Computed values

Q: What does PBEsol give for the (110) BeZnO2 surface (I-42d, no. 122) (4.5 Å film)?
A: The valence band maximum below the vacuum level is 6.34 eV.

Task: estimate the PBEsol result for the (010) Sn2STe surface (Cm, no. 8) (4.3 Å film).
Answer: valence band maximum below the vacuum level 4.79 eV

Q: What does PBEsol give for the (110) HP3-SiS2 surface (13.3 Å film)?
A: The valence band maximum below the vacuum level is 6.73 eV.

Q: What does PBE+D4 give for the (11-20) surface of B2AsSb (R3m) (7.0 Å film)?
A: The valence band maximum below the vacuum level is 4.87 eV.

Task: estimate the HSE06 result for the (11-20) Pb3S2Se surface (P-3m1, no. 164) (4.2 Å film).
Answer: valence band maximum below the vacuum level 5.22 eV

Q: What does HSE06@PBE give for the (010) Ga3AlP2As2 surface (Cm, no. 8) (9.9 Å film)?
A: The valence band maximum below the vacuum level is 5.60 eV.

Q: What does PBE+D3(BJ) give for a (11-20) film of LiInS2 (about 8 Å thick (on the ordered crystal's own axes))?
A: The valence band maximum below the vacuum level is 6.39 eV.

Q: What does PBE+D3 give for a two-dimensional (2D) nanosheet of CdI2-type SnSe2 (3 layers)?
A: The valence band maximum below the vacuum level is 6.04 eV.

In the lab, the (110) surface of AlSb (F-43m) shows an ionisation energy of 5.22 eV ((110) face).
Task: estimate the LDA result for the (110) cubic AlSb surface (13.2 Å film).
Answer: valence band maximum below the vacuum level 5.01 eV

Task: estimate the HSE06@PBE result for the (010) surface of ZnCl2 (Pna21) (15.6 Å film).
Answer: valence band maximum below the vacuum level 8.65 eV

Task: estimate the PBE result for the (110) surface of Sn2SiGe (Imm2) (8.3 Å film, hydrogen-capped).
Answer: valence band maximum below the vacuum level 4.91 eV

Task: estimate the PBE result for the (11-20) RbKCl2 surface (R-3m, no. 166) (11.3 Å film).
Answer: valence band maximum below the vacuum level 5.53 eV